Calculated properties

formula	symmetry	case	theory	remark	volume [Å³ per atom]	expt.
alpha-quartz germanium dioxide	P3221	at 3 GPa	AM05	-	13.0	GeO2 (P3221) at ambient pressure: volume = 13.53 Å³/atom (diffraction)
Li2Pd3SO8	R-3m	-	MACE-MPA-0 (machine-learned potential)	-	11.6	-
CaIn2Si2	P4mm	under uniaxial strain of +0.5% in the [001] direction	PBE+D3(BJ)	-	27.5	-
Zr2WTiO8	Pm	-	SevenNet-l3i5 (machine-learned potential)	-	12.4	-
HfFeAl	Amm2	-	PBE	-	15.5	-
HfTi2N3	P-3m1	-1% uniaxial strain along [0001]	PBEsol	-	10.0	-
Ba2ZrTiO6	P4/mmm	under uniaxial strain of -3% in the [110] direction	PET-OMAD-S (machine-learned potential)	-	13.4	-
NiAs-type aluminum arsenide	P63/mmc	-	GFN1-xTB (tight binding)	doubtful: it relaxed to a cell whose proportions differ from the given one's by over 8%	16.7	AlAs (F-43m): volume = 22.67 Å³/atom (diffraction)
iron	Fm-3m	-	PBEsol	doubtful	9.9	volume = 11.58 Å³/atom (diffraction)
BaFe2HfO6	R3	(10-10) biaxial strain, ε = -1%	PBE	-	12.5	-
InB3As4	P-43m	-	PET-MAD-S 1.6 (machine-learned potential)	-	17.1	-
Fe2Pt2PdNi	Cm	-	PET-OMat-S (machine-learned potential)	-	13.0	-
Ag3CuNi2Sn2	Pm	(001) biaxial strain, ε = -2%	PBEsol	-	15.3	-
TiReFeCo	P4mm	-	LDA	-	12.2	-
cubic perovskite strontium zirconate	-	at 4.5 GPa	rVV10	-	14.2	SrZrO3 (Pnma) at ambient pressure: volume = 13.79 Å³/atom (diffraction)
NiSi	Fm-3m	-	PBEsol	-	12.9	NiSi (Pnma): volume = 12.10 Å³/atom (diffraction)
thorium titanate	C2/c	under uniaxial strain of -0.5% in the [010] direction	r²SCAN	-	12.1	unstrained ThTi2O6 (C2/c): volume = 12.07 Å³/atom (diffraction)
SrHg2As2	I4/mmm	-	PET-OMat-S (machine-learned potential)	-	26.4	-
TiRuO3	R3c	at 7.5 GPa	PW91	-	10.1	-
W4S7Te	P3m1	under uniaxial strain of -3% in the [11-20] direction	GFN1-xTB (tight binding)	-	16.9	-
Mn3Ag2Cu5	P4/mmm	(001) biaxial strain, ε = +1.6%	PBEsol	-	13.2	-
Eu2Y2Rh9Ge5	R-3m	-	PBE+U	-	17.7	-
HfTi3O8	P2	(001) biaxial strain, ε = +2.25%	PBE	-	11.3	-
VW2CN2	Cm	(010) biaxial strain, ε = -1.5%	PBEsol	-	9.4	-
Pb3Zn2S3Se2	R3m	-	PBEsol	-	28.6	-
TaHf4C2N3	R-3m	+1.6% biaxial strain in the (0001) plane	PBEsol	-	11.6	-
La3YO6	Cm	-	MACE-MPA-0 (machine-learned potential)	-	15.9	-
KLaHf2O6	Amm2	-	PBEsol	-	13.8	-
GaSe	P-6m2	-	LDA	-	23.7	volume = 24.14 Å³/atom (diffraction)
CuO2	Fd-3m	-	PET-OMat-S (machine-learned potential)	-	11.5	CuO2 (Fmmm): volume = 18.93 Å³/atom (diffraction)
SnSi4C3Ge2	R3m	at 8 GPa	LDA	-	14.0	-
Si4CSn3	Pm	under uniaxial strain of +1% in the [010] direction	PBEsol	-	21.7	-